Simulation summary

When Si3CGe2 (space group I-4m2) is calculated with PBEsol, the cell volume per atom is 17 Å³/atom.
When an ultrathin sheet of romarchite (tin monoxide) (3 layers) is calculated with PBE+D3(BJ), the energy of cleavage is 0.6 J m⁻².
We ran PBE on Tl$_{2}$WCl$_{6}$(111) (space group #225) (11.6 Å film) and found that its surface energy σ is 0.0 J m⁻².
We ran revPBE on a neutral Hf vacancy in SrHfRu2Si2 (space group P4mm) (24-atom cell) and found that its density of states within about 0.4 eV of the Fermi energy is 0.591 states/eV per atom.
When a (110) slab of indium antimonide (InSb) (about 9 Å thick) is calculated with PBE+D3, the calculated minimum direct band gap is 0.718 eV.
We ran r2SCAN on the (110) surface of WMoN (space group P2/m) (7.4 Å film) and found that its density of states within about 0.2 eV of the Fermi energy is 0.595 states/eV per atom.
We ran PBEsol on TaFe (space group Pm-3m) and found that its density of states within about 0.4 eV of the Fermi energy is 0.826 states/eV per atom, its spin polarization near E$_{F}$ is 56.40 %, its arithmetic mean of the Voigt and Reuss shear moduli is 73.69 GPa, its Hill-averaged Young's modulus is 200.7 GPa, its max. atomic spin moment m$_{s}$ is 1.060 μB and its mixing energy relative to Ta and Fe in the Im$\bar{3}$m structure is -188.0 meV per atom. Experimentally, Ta0.5Fe0.5 (alloy, R-3m) has a Young's modulus of 271 GPa (nanoindentation).
We ran PBE on alpha-cristobalite silica (space group #92) (remark: doubtful: it includes the strain energy of another functional's geometry) and found that its ΔH$_{f}$ is -2.7 eV atom⁻¹. When it is measured, the formation enthalpy is -906 kJ/mol, or -3.13 eV/atom (α-cristobalite, 298 K).
We ran WC on marcasite-type osmium diphosphide(010) (5.9 Å film) (remark: doubtful: it includes the strain energy of another functional's geometry) and found that its surface energy σ is 2.1 J m⁻².
We ran PBE on HgZnSe$_{2}$(10$\bar{1}$0) (space group #186) (7.3 Å film) and found that its CBM depth below vacuum is 4.7 eV.
We ran PBEsol on the (11$\bar{2}$0) surface plane of lanthanum yttrium oxide (LaYO$_{3}$) (space group #164) (5.7 Å film) and found that its average nearest-neighbour interatomic distance is 2.223 Å, its height difference between the highest and lowest nuclei in the film is 4.064 Å and its shortest interatomic distance is 2.082 Å.
When the (110) surface of Ni2AuSn (space group Fm-3m) (4.3 Å film) is calculated with PBEsol, the average nearest-neighbour interatomic distance is 2.579 Å, the height difference between the highest and lowest nuclei in the film is 2.595 Å and the shortest interatomic distance is 2.573 Å.
When Si$_\text{Ge}^{0}$ (site 4 of 5) in SnGe$_{5}$Si$_{2}$ (space group #160) (32-atom cell) is calculated with LDA, the density of states within about 0.4 eV of the Fermi energy is 0.078 states/eV per atom.
We ran PBEsol on a (001) slab of Pt$_{2}$GeSi (about 7 Å thick (on the ordered crystal's own axes), with Pb for the outermost Ge) and found that its calculated band gap is 0.0 eV.
We ran r²SCAN+D3(BJ) on InAlO$_{3}$ (space group #155) and found that its cell volume per atom is 10 Å³/atom.
When CuPt-ordered InGaSb$_{2}$(11$\bar{2}$0) (space group #160) (6.8 Å film) is calculated with PBE+D3(BJ), the CBM depth below vacuum is 4.4 eV.
We ran PBEsol on famatinite Cu$_{3}$SbS$_{4}$ (space group #121) and found that its a is 5.343 Å and its c-axis lattice parameter is 10.65 Å. Experiment gives it a = 5.38 Å (X-ray powder photographs).
When CoNbO$_{4}$ (space group #12) is calculated with PBEsol, the a is 12.09 Å, the lattice parameter b is 3.779 Å, the c-axis lattice parameter is 6.415 Å, the theoretical density is 5.139 g cm⁻³, the average nearest-neighbour interatomic distance is 1.844 Å and the β (conventional cell) is 107.8 deg. Experiment gives it a = 12.129, b = 3.749, c = 6.512 Å (on the paper's own axes).
When NbRuAl$_{2}$(100) (space group #119) (7.9 Å film) is calculated with PBEsol, the surface energy σ is 2.0 J m⁻².
We ran r2SCAN on HfZr$_{7}$N$_{8}$ (space group #12) and found that its density of states within about 0.4 eV of the Fermi energy is 0.314 states/eV per atom.
When a neutral niobium-on-tellurium antisite defect (next to 3 W) in NbWTe4 (space group P-6m2) (calculated in a cell of 24 atoms) is calculated with rev-vdW-DF2, the density of states within about 0.4 eV of the Fermi energy is 0.529 states/eV per atom.
We ran HSE06@PBE on a sheet of BiSb3S3Te3 (space group Cm) (1 layer) (remark: doubtful) and found that its ionization potential is 5.0 eV.
We ran PBEsol on the (10-10) surface of wurtzite GaP (space group P63mc) (10.0 Å film) and found that its CBM depth below vacuum is 3.9 eV. In experiments on GaP (F-43m), the electron affinity is 4 eV (300 K).
When δ-tungsten mononitride(11$\bar{2}$0) (space group #187) (5.7 Å film) is calculated with PBE, the work function is 4.4 eV. In experiments on WN (phase not stated), the work function is 5 eV (capacitor top electrode material).